Simulation summary

crystal & space group & case & theory & remark & calculated direct band gap [eV] & measured \\
\hline
Al2 Ga1 N3 & I-4m2 & - & HSE06@PBE & - & 4.575 & Al2 Ga1 N3 (alloy, P63mc): band gap 4.87 eV (film, optical transmittance and reflectance) \\
As2 I2 In1 Ta1 & Pm & at 1 GPa & PBE+D3(BJ) & doubtful: the gap is so narrow that the bands may be crossed or inverted & 0.707 & - \\
rutile GeO2 & P42/mnm & at 12 GPa & DFT-PBEsol & - & 2.151 & GeO2 (rutile, P42/mnm) at ambient pressure: band gap 4.68 eV (10 K, optical absorption) \\
MgZn3O4 & P3m1 & +1% biaxial strain in the (0001) plane & DFT-PBEsol & - & 1.111 & Mg0.25Zn0.75O (alloy, wurtzite, P63mc): band gap 3.8 eV (film, 300 K, optical absorption) \\
Ge3 Si2 Sn1 & Imm2 & -3% uniaxial strain along [010] & DFT-PBEsol & doubtful: the gap is so narrow that the bands may be crossed or inverted & 0.488 & - \\
Al3 B2 Ga1 N6 & P3m1 & - & DFT-PBEsol & - & 3.371 & - \\
Cd3 S2 Se1 & P3m1 & -1.5% biaxial strain in the (0001) plane & PBE0@PBE & - & 2.143 & - \\
Hf1 S4 Sn1 & P-3m1 & +1% uniaxial strain along [11-20] & GW (G0W0@LDA) & - & 2.518 & - \\
LiCH3O3 & Pna2_1 & -1% biaxial strain in the (001) plane & HSE06@PBE & - & 7.237 & - \\
ilmenite-type MnSnO3 & R-3 & -0.75% uniaxial strain along [1-100] & DFT-PBEsol & doubtful: the gap is so narrow that the bands may be crossed or inverted & 0.141 & - \\
α-magnesium dichloride & - & +3% biaxial strain in the (0001) plane, other dimensions held & PBE+D3(BJ) & - & 5.210 & unstrained MgCl2 (R-3m): band gap 9.2 eV \\
hexagonal lanthana & P-3m1 & - & GW (G0W0@PBE) & - & 5.532 & La2O3 (C-form, Ia-3): optical gap 5.6 eV (film, onset of strong absorption, UV absorption edge) \\